Compound	Symmetry	Case	Theory	Remark	Result	expt.
cubic CdS	F4̄3m	keeping the CdSe lattice	PBEsol	-	Poisson's ratio (Voigt–Reuss–Hill average) 0.246; polycrystalline longitudinal elastic wave velocity vl 3.695 km/s; polycrystalline shear wave velocity 2.144 km/s; elastic Debye temperature θD 232.7 K	unstrained CdS (P63mc): Debye temperature 215 K (from elastic constants, low-temperature limit, T = 0); unstrained CdS (hexagonal, P63mc): Poisson's ratio 0.38 (293 K, polycrystal average from single-crystal data); unstrained CdS (hexagonal, class 6mm, P63mc): transverse speed of sound 1800 m/s (piezoelectrically stiffened shear mode v4D); unstrained CdS (hexagonal, point group 6mm, P63mc): longitudinal speed of sound 4500 m/s (single crystal, extensional mode)
LuIn3	Pm-3m	-	PBE	-	Poisson's ratio (Voigt–Reuss–Hill average) 0.316; polycrystalline longitudinal elastic wave velocity vl 3.080 km/s; polycrystalline shear wave velocity 1.597 km/s; elastic Debye temperature θD 182.6 K	Debye temperature 151 K (AuCu3 type, single crystal, Bloch-Grüneisen fit to resistivity)
alpha-Sn	Fd3̄m	-	PBE	-	Poisson's ratio (Voigt–Reuss–Hill average) 0.259; hardness (Vickers, empirical estimate) 3.122 GPa; polycrystalline longitudinal elastic wave velocity vl 3.439 km/s; polycrystalline shear wave velocity 1.961 km/s; elastic Debye temperature θD 195.3 K	Debye temperature 210 K (gray, calorimetric, low-temperature limit); Sn (I41/amd): Vickers hardness 5 kgf/mm², longitudinal speed of sound 3380 m/s (293 K), transverse speed of sound 1.67 km/s (polycrystal, 295 K); Sn (tetragonal, I41/amd): Poisson's ratio 0.33 (298 K)
cubic Mg₂Si	Fm3̄m	-	AM05	-	Poisson's ratio (Voigt–Reuss–Hill average) 0.185; polycrystalline longitudinal elastic wave velocity vl 7.788 km/s; polycrystalline shear wave velocity 4.843 km/s; elastic Debye temperature θD 571.7 K	Poisson's ratio 0.18, Debye temperature 450 K (300 K)
cubic ordered Cd₀.₇₅Zn₀.₂₅S	P4̄3m	-	PBEsol+D3(BJ)	-	Poisson's ratio (Voigt–Reuss–Hill average) 0.372; polycrystalline longitudinal elastic wave velocity vl 4.471 km/s; polycrystalline shear wave velocity 2.020 km/s; elastic Debye temperature θD 239.7 K	-
cubic HfO₂	Pa3̄	-	r2SCAN	-	Poisson's ratio (Voigt–Reuss–Hill average) 0.308; polycrystalline longitudinal elastic wave velocity vl 6.317 km/s; polycrystalline shear wave velocity 3.326 km/s; elastic Debye temperature θD 491.3 K	HfO2 (P21/c): Debye temperature 484 K (polycrystal, from elastic constants, from sonic-resonance elastic moduli); HfO2 (phase not stated): Poisson's ratio 0.2
cubic Mg₃CuO₄	Pm3̄m	-	PBEsol	-	Poisson's ratio (Voigt–Reuss–Hill average) 0.242; polycrystalline longitudinal elastic wave velocity vl 8.351 km/s; polycrystalline shear wave velocity 4.874 km/s; elastic Debye temperature θD 766.3 K	-
cubic RbH	Fm3̄m	keeping the CsH lattice	r2SCAN	-	Poisson's ratio (Voigt–Reuss–Hill average) 0.107; polycrystalline longitudinal elastic wave velocity vl 2.490 km/s; polycrystalline shear wave velocity 1.652 km/s; elastic Debye temperature θD 168.5 K	-
GeH	P-3m1	-	r2SCAN+rVV10	doubtful: two programs disagree under rev-vdW-DF2	Poisson's ratio (Voigt–Reuss–Hill average) 0.190	-
cubic Li₂InPb	Fm3̄m	-	LDA	-	Poisson's ratio (Voigt–Reuss–Hill average) 0.289; polycrystalline longitudinal elastic wave velocity vl 3.116 km/s; polycrystalline shear wave velocity 1.698 km/s; elastic Debye temperature θD 210.0 K	-
NiAg3	Pm-3m	on the lattice of PtAg3	PBE	-	Poisson's ratio (Voigt–Reuss–Hill average) 0.364; polycrystalline longitudinal elastic wave velocity vl 3.391 km/s; polycrystalline shear wave velocity 1.568 km/s; elastic Debye temperature θD 203.6 K	-
zinc-blende BP	F-43m	-	r2SCAN+rVV10	-	Poisson's ratio (Voigt–Reuss–Hill average) 0.120; hardness (Vickers, empirical estimate) 26.52 GPa; polycrystalline longitudinal elastic wave velocity vl 11.66 km/s; polycrystalline shear wave velocity 7.661 km/s; elastic Debye temperature θD 1104 K	Poisson's ratio 0.19, Vickers hardness 33 GPa (indentation), Debye temperature 985 K
bcc Cu	-	-	EAM (force field)	-	Poisson's ratio (Voigt–Reuss–Hill average) 0.384	Cu (Fm-3m): Poisson's ratio 0.35 (298 K)
zinc-blende GaP	F-43m	-	PBE+D3(BJ)	-	Poisson's ratio (Voigt–Reuss–Hill average) 0.235; hardness (Vickers, empirical estimate) 8.023 GPa; polycrystalline longitudinal elastic wave velocity vl 6.112 km/s; polycrystalline shear wave velocity 3.597 km/s; elastic Debye temperature θD 434.7 K	Poisson's ratio 0.244 (isotropic average of measured elastic constants), Knoop hardness 9.45 GPa (25 g load, varies by ±1550 MPa with indenter orientation), longitudinal speed of sound 6.3 km/s, transverse speed of sound 3.75 km/s, Debye temperature 446 K (sphalerite)
V4CN3	Pm-3m	-	RPBE	-	Poisson's ratio (Voigt–Reuss–Hill average) 0.266; polycrystalline longitudinal elastic wave velocity vl 9.303 km/s; polycrystalline shear wave velocity 5.250 km/s; elastic Debye temperature θD 838.9 K	-
Ba-I	-	-	PBEsol+D3(BJ)	-	Poisson's ratio (Voigt–Reuss–Hill average) 0.204	Poisson's ratio 0.28 (A2, 298 K)